First-principles data

When AlAsGa₂P₂ (No. 119) is calculated with GGA-PBEsol, the hole conductivity effective mass (directional harmonic mean) is 0.211 m₀, the isotropic shear modulus μ (Hill approximation) is 47.24 GPa, the Young's modulus (Voigt–Reuss–Hill average) is 118.5 GPa, the second-order elastic constant C11 is 153.0 GPa and the second-order elastic constant C12 is 30.33 GPa.

We ran PW91 on BGaP₂ (No. 115) and found that its hole conductivity effective mass (directional harmonic mean) is 0.261 m₀.

When C₂HfSn (No. 115) is calculated with GGA-PBEsol, the hole conductivity effective mass (directional harmonic mean) is 0.562 m₀, the isotropic shear modulus μ (Hill approximation) is 48.56 GPa, the Young's modulus (Voigt–Reuss–Hill average) is 131.0 GPa, the second-order elastic constant C11 is 251.6 GPa and the second-order elastic constant C12 is 66.90 GPa.

When AlB₂N₃ (No. 119) is calculated with DFT-LDA (remark: doubtful), the hole conductivity effective mass (directional harmonic mean) is 0.818 m₀.

We ran GGA-PBEsol on beta-CSi (at p = 3 GPa) and found that its hole conductivity effective mass (directional harmonic mean) is 0.496 m₀. As measured, CSi (3C, F-43m) at ambient pressure has a hole mass of 0.45 m_e.

When wurtzite AsB is calculated with mBJ, the hole conductivity effective mass (directional harmonic mean) is 0.319 m₀.

When BeTe (No. 216) (uniaxial ε_[111] = +1%, ε_⊥ = 0) is calculated with PBE+SOC, the hole conductivity effective mass (directional harmonic mean) is 0.261 m₀.

When CdTe (uniaxial ε_[001] = +3%, ε_⊥ = 0) is calculated with GGA-PBEsol, the hole conductivity effective mass (directional harmonic mean) is 0.119 m₀, the elastic strain energy is 4.859 meV/atom and the applied uniaxial stress (σ > 0 for tension) is 1.538 GPa. In experiments on unstrained CdTe (F-43m), the hole mass is 0.72 mₑ (of the heavy hole).

When sphalerite-type CdSe (uniaxial strain ∥ [001]: -0.8%) is calculated with PW91, the hole conductivity effective mass (directional harmonic mean) is 0.138 m₀, the elastic strain energy is 0.182 meV/atom and the applied uniaxial stress (σ > 0 for tension) is -0.189 GPa. As measured, unstrained CdSe (P63mc) has a hole mass of 0.6 m_e (density-of-states).

When rock-salt CaS (No. 225) (uniaxial strain ∥ [001]: +2%) is calculated with PBEsol+D3, the hole conductivity effective mass (directional harmonic mean) is 0.461 m₀.

We ran DFT-LDA on GeHfNi (No. 216) and found that its hole conductivity effective mass (directional harmonic mean) is 0.546 m₀, its isotropic shear modulus μ (Hill approximation) is 95.45 GPa, its Young's modulus (Voigt–Reuss–Hill average) is 241.4 GPa, its second-order elastic constant C11 is 294.0 GPa and its second-order elastic constant C12 is 109.3 GPa.

When KMgAs (P4/nmm) is calculated with LDA (VWN) (remark: doubtful), the hole conductivity effective mass (directional harmonic mean) is 0.625 m₀.

We ran WC on tetragonal InLiO₂ (ε_biax = +2% in the (001) plane, all other strains zero) (remark: doubtful) and found that its hole conductivity effective mass (directional harmonic mean) is 1.577 m₀.

We ran GGA-PBE on zinc-blende BeS and found that its hole conductivity effective mass (directional harmonic mean) is 0.467 m₀.

We ran GGA-PBEsol on Na₂O (No. 225) (remark: doubtful) and found that its hole conductivity effective mass (directional harmonic mean) is 4.755 m₀.

We ran SCAN on Ca₄STe₃ (No. 221) and found that its hole conductivity effective mass (directional harmonic mean) is 0.367 m₀ and its energy of mixing ΔE_mix (reference states: CaS and CaTe, both in space group Fm3̄m) is 83.94 meV/atom.